DFT results

When GeSiC₂ in P6̄m2, no. 187 is calculated with rVV10, the lattice constant a is 3.182 Å, the unit-cell edge length c is 7.176 Å, the volumetric mass density is 3.293 g/cm³, the mean nearest-neighbor separation is 1.837 Å and the average distance between Ge and its 3 nearest neighbours is 1.837 Å.

When GaInS₃ in R3c, no. 161 is calculated with PBE, the lattice constant a is 6.444 Å, the unit-cell edge length c is 17.30 Å, the volumetric mass density is 4.496 g/cm³, the mean nearest-neighbor separation is 2.455 Å and the smallest interatomic separation is 2.425 Å.

We ran PBE on AlCo₂Si₂ in P3̄m1, no. 164 and found that its lattice constant a is 3.929 Å and its unit-cell edge length c is 4.628 Å.

When the Sb_Si defect (12-fold site) in C49 TiSi₂ in Cmcm, no. 63 (with 5% antimony) is calculated with r2SCAN, the lattice constant a is 3.552 Å, the cell length b is 13.73 Å, the unit-cell edge length c is 3.590 Å, the doped-site bond distance d_avg, averaged over the 12 nearest neighbours is 2.875 Å and the change in average atomic volume is 2.829 %.

When Ge₃Si₂ in Cm, no. 8 is calculated with PBEsol, the lattice constant a is 6.838 Å, the cell length b is 3.948 Å and the unit-cell edge length c is 16.27 Å.

When W2SSeTe2 in P3m1 is calculated with r2SCAN+rVV10, the lattice constant a is 3.380 Å and the unit-cell edge length c is 13.57 Å.

We ran PBEsol on FeSb2 in Pnnm and found that its lattice constant a is 5.775 Å, its cell length b is 6.428 Å, its unit-cell edge length c is 3.118 Å, its volumetric mass density is 8.588 g/cm³, its mean nearest-neighbor separation is 2.525 Å and its smallest interatomic separation is 2.525 Å. As measured, FeSb2 (Pnnm) has a = 5.828, b = 6.533, c = 3.196 Å (300 K, synchrotron powder diffraction, on the paper's own axes) and a density of 8.154 g/cm³ (loellingite, 298 K).

When Pt substituting for Cu in NiCuAl2 in P4/mmm (25% Pt) is calculated with PBE, the lattice constant a is 2.943 Å, the unit-cell edge length c is 5.951 Å, the doped-site bond distance d_avg, averaged over the 8 nearest neighbours is 2.626 Å and the change in average atomic volume is 1.587 %.

When epsilon-Ag3Sn in Pmmn is calculated with PBE, the lattice constant a is 4.889 Å, the cell length b is 6.090 Å, the unit-cell edge length c is 5.219 Å, the volumetric mass density is 9.454 g/cm³, the mean nearest-neighbor separation is 2.980 Å and the smallest interatomic separation is 2.973 Å. As measured, Ag3Sn (Pmmn) has a = 4.78, b = 5.968, c = 5.184 Å (diffraction, on the paper's own axes) and a density of 9.83 g/cm³ (aged filings).

We ran PBEsol on the Al_Pb defect (next to 2 S and 4 Se) in Pb₂SSe in P4mm, no. 99 (site fraction 1/16) and found that its lattice constant a is 4.220 Å, its unit-cell edge length c is 5.998 Å, its doped-site bond distance d_avg, averaged over the 6 nearest neighbours is 2.682 Å and its change in average atomic volume is -1.515 %.

When the O_N defect (next to 4 Al) in AlGaN₂ in P4̄m2, no. 115 (with 25% oxygen) is calculated with PBEsol, the lattice constant a is 3.166 Å, the unit-cell edge length c is 8.920 Å, the doped-site bond distance d_avg, averaged over the 4 nearest neighbours is 1.937 Å and the change in average atomic volume is 2.397 %.

When the O_N defect (next to 6 Nb) in Nb₃TaC₂N₂ in Pmm2, no. 25 (with 12.5% oxygen) is calculated with r2SCAN, the lattice constant a is 2.870 Å, the cell length b is 6.013 Å, the unit-cell edge length c is 5.182 Å, the doped-site bond distance d_avg, averaged over the 6 nearest neighbours is 2.280 Å and the change in average atomic volume is 0.044 %.